C6H14Cr3N2O10 (P-1): calculated and measured properties

Volume. Calculations give 9.14 Å³/atom with r2SCAN+U+rVV10. In the lab it is 9.85 Å³/atom (273 K, diffraction).